DFT results

the RPA on the volume (on r²SCAN's orbitals) run on LiCuO (space group I4/mmm) finished: RPA equilibrium volume = 11.47 Å³/atom [experiment: volume 11.50 Å³/atom (diffraction)]
the RPA on the volume (on r²SCAN's orbitals) run on monoclinic Na3YCl6 (space group P21/c) finished: RPA equilibrium volume = 24.32 Å³/atom [experiment: volume 25.23 Å³/atom (293 K, diffraction)]
the RPA on the volume (on r²SCAN's orbitals) run on BaThSb2 (space group I41/amd) finished: RPA equilibrium volume = 36.24 Å³/atom
the RPA on the volume (on r²SCAN's orbitals) run on InSbO4·H2O (space group P-1) finished: RPA equilibrium volume = 12.10 Å³/atom
the RPA on the volume (on r²SCAN's orbitals) run on beta-MoGe2 (space group I4/mmm) finished: RPA equilibrium volume = 14.92 Å³/atom [experiment: MoGe2 (Pnma): volume 15.65 Å³/atom (diffraction)]
the RPA on the volume (on r²SCAN's orbitals) run on ordered Hf2.5Zr0.5C2 (space group C2/m) finished: RPA equilibrium volume = 14.81 Å³/atom
the RPA on the volume (on r²SCAN's orbitals) run on ThB2C2 (space group P4/mbm) finished: RPA equilibrium volume = 11.02 Å³/atom
the RPA on the volume (on r²SCAN's orbitals) run on Th2C2Sb (space group C2/c) finished: RPA equilibrium volume = 21.82 Å³/atom
the RPA on the volume (on PBEsol's orbitals) run on NaLi2AsO4 (space group Pmn21) finished: RPA equilibrium volume = 11.50 Å³/atom
the RPA on the volume (on PBEsol's orbitals) run on Na3BiZn2O6 (space group C2/m) finished: RPA equilibrium volume = 11.71 Å³/atom
the RPA on the volume (on r²SCAN's orbitals) run on ordered Cs0.5K0.5OH (space group I4/mcm) finished: RPA equilibrium volume = 16.61 Å³/atom